Calculated properties

| Crystal | Symmetry | System | Theory | Remark | Result | expt. |
|---|---|---|---|---|---|---|
| MnFeBr4 | - | two-dimensional (2D) nanosheet, uniaxially strained in-plane by +4%, normal to a shortest lattice vector | PBE | - | magnetic moment 1.5 μB/atom | - |
| MgSnO2 | P4mm | at 2 GPa | HSE06@PBE | - | calculated band gap 2.4 eV | - |
| chalcopyrite BeSnAs2 | I-42d | +1% uniaxial strain along [110], other dimensions held | PET-OMAD-S+D3(BJ) (machine-learned potential) | - | lowest optical phonon at the zone centre (negative if imaginary) 71.18 cm⁻¹ | - |
| quartz (SiO2) | P3_221 | (0001)-plane biaxial strain: -1% | PBEsol | doubtful | hole mass (harmonic mean over directions) 3.292 m_e | - |
| SnGe7Si4 | P3m1 | - | PET-MAD-S 1.6 (machine-learned potential) | - | volume 23 Å³/atom | - |
| AgHgClBr | P3m1 | - | PBE | doubtful: it includes the strain energy of another functional's geometry | formation energy -0.4 eV/atom | - |
| GaIn2As3 | P3m1 | - | PET-MAD-S 1.6 (machine-learned potential) | - | volume 27 Å³/atom | - |
| Nb3Si | Pm-3m | - | MACE-MPA-0 (machine-learned potential) | - | volume 17 Å³/atom | volume 18.79 Å³/atom (diffraction) |
| Al2PAs | R3m | - | PBE | - | volume 22 Å³/atom | - |
| Hf2ZrTiO8 | I-42m | uniaxial ε_[100] = +1.6%, ε_⊥ = 0 | PET-OMAD-S (machine-learned potential) | - | energy relative to the unstrained cell 3.099 meV/atom; uniaxial stress, positive in tension 5.743 GPa | - |
| InGaNSb | Pmn21 | - | PBE+D3 | doubtful: it includes the strain energy of another functional's geometry | formation energy -0.1 eV/atom | - |
| MnNi2Cl6 | - | sheet | PBEsol | - | largest spin moment on one atom 4.300 μB | - |